Calculated properties

TiCuAl (space group I4mm) / DFT-PBEsol / resistivity ρ at 300 K: 23.0 uOhm cm
B1 HfN, +2% isotropic strain within the (001) plane / DFT-PBEsol / resistivity ρ at 300 K: 13.2 uOhm cm [experiment: unstrained HfN (fcc, Fm-3m): resistivity 33 μΩ cm]
1T-TiLiS$_2$ (space group P$\bar{3}$m1) / DFT-r2SCAN (remark: doubtful) / resistivity ρ at 300 K: 131.9 uOhm cm
cubic antiperovskite AlLa$_3$N, keeping the La$_3$InN lattice / DFT-r2SCAN / resistivity ρ at 300 K: 42.8 uOhm cm
orthorhombic BaGe (space group Cmcm) / DFT-PBEsol (remark: doubtful) / resistivity ρ at 300 K: 67.4 uOhm cm
Cu3Au-type Ir$_3$Zr, +3% isotropic strain within the (001) plane / DFT-PBEsol / resistivity ρ at 300 K: 11.1 uOhm cm
trigonal AgAl (space group P3m1), keeping the AlCu lattice / DFT-PBEsol / resistivity ρ at 300 K: 5.9 uOhm cm
hexagonal close-packed Lu, +1% isotropic strain within the (0001) plane / DFT-r2SCAN / resistivity ρ at 300 K: 48.6 uOhm cm [experiment: unstrained Lu (hcp, P63/mmc): resistivity 58.2 μΩ cm (298 K)]
CdPd (space group P-6m2) / DFT-r2SCAN / resistivity ρ at 300 K: 5.7 uOhm cm
rhombohedral PtRu$_5$ (space group R32) / DFT-PBEsol / resistivity ρ at 300 K: 12.7 uOhm cm
AlWMoNi (space group F-43m) / DFT-r2SCAN / resistivity ρ at 300 K: 25.9 uOhm cm
cubic ordered Hf$_{0.75}$Zr$_{0.25}$N (space group Pm$\bar{3}$m), keeping the Hf$_3$TiN$_4$ lattice / DFT-PBEsol / resistivity ρ at 300 K: 8.9 uOhm cm
rock-salt HfC / DFT-PBEsol / resistivity ρ at 300 K: 13.4 uOhm cm [experiment: resistivity 37 μΩ cm (cubic (A1))]
β-AlLi, +3% uniaxial strain parallel to [111] / DFT-PBEsol / resistivity ρ at 300 K: 29.3 uOhm cm [experiment: unstrained AlLi (Fd-3m): resistivity 21 μΩ cm (295 K)]
hexagonal SnAuY (space group P6$_3$mc) / DFT-r2SCAN (remark: doubtful) / resistivity ρ at 300 K: 49.5 uOhm cm
delta-AuSn (space group P63/mmc), +1.6% biaxial strain in the (11-20) plane / DFT-PBEsol / resistivity ρ at 300 K: 11.1 uOhm cm [experiment: unstrained AuSn (P63/mmc): resistivity 8 μΩ cm (298 K)]
YRh2Si2 (space group I4/mmm) / DFT-PBEsol / resistivity ρ at 300 K: 17.3 uOhm cm
tetragonal SnSb (space group I4mm) / DFT-PBEsol / resistivity ρ at 300 K: 11.6 uOhm cm [experiment: SnSb (alloy, R-3m): resistivity 28 μΩ cm (295 K, four-probe)]
hexagonal Ru$_5$Mo (space group P$\bar{6}$m2) / DFT-PBEsol / resistivity ρ at 300 K: 12.5 uOhm cm
VZrC2 (space group P-6m2), on the lattice of VTaC2 / DFT-PBEsol / resistivity ρ at 300 K: 15.1 uOhm cm
trigonal Ga$_3$Pt$_2$ (space group P$\bar{3}$m1), (0001) plane strained biaxially by +1.5%, remaining dimensions unchanged / DFT-PBEsol / resistivity ρ at 300 K: 17.8 uOhm cm
trigonal AgRhCu$_2$ (space group P3m1), keeping the Ru$_2$RhAg lattice / DFT-PBEsol / resistivity ρ at 300 K: 12.6 uOhm cm
CsCl-type AlRu / DFT-PBEsol / resistivity ρ at 300 K: 6.7 uOhm cm [experiment: resistivity 14.3 μΩ cm (polycrystal, 300 K, van der Pauw)]
NaCl-type LuS, +1.5% isotropic strain within the (001) plane / DFT-PBEsol / resistivity ρ at 300 K: 24.4 uOhm cm
B2 RuZr (space group Pm$\bar{3}$m), +1.5% isotropic strain within the (001) plane / DFT-PBEsol / resistivity ρ at 300 K: 7.0 uOhm cm
monoclinic ordered Ta$_{0.5}$Nb$_{0.5}$Mo (space group P2/m) / DFT-PBEsol / resistivity ρ at 300 K: 5.5 uOhm cm
rock-salt ZrN / DFT-r2SCAN / resistivity ρ at 300 K: 14.7 uOhm cm [experiment: resistivity 21 μΩ cm (fcc)]
hcp Li (space group P63/mmc), +1.5% uniaxial strain along [0001] / DFT-PBEsol / resistivity ρ at 300 K: 9.8 uOhm cm [experiment: unstrained Li (Im-3m): resistivity 8.55 μΩ cm (DC)]
trigonal Al$_2$Ta$_3$HfC$_2$ (space group P3m1) / DFT-PBEsol / resistivity ρ at 300 K: 21.1 uOhm cm
L12 Pt$_3$Y, +1% isotropic strain within the (001) plane / DFT-PBEsol / resistivity ρ at 300 K: 14.9 uOhm cm
rhombohedral In$_2$Li$_3$ (space group R$\bar{3}$m) / DFT-PBEsol / resistivity ρ at 300 K: 11.5 uOhm cm
tetragonal Zr$_4$CN$_3$ (space group P4/mmm) / DFT-PBEsol / resistivity ρ at 300 K: 14.6 uOhm cm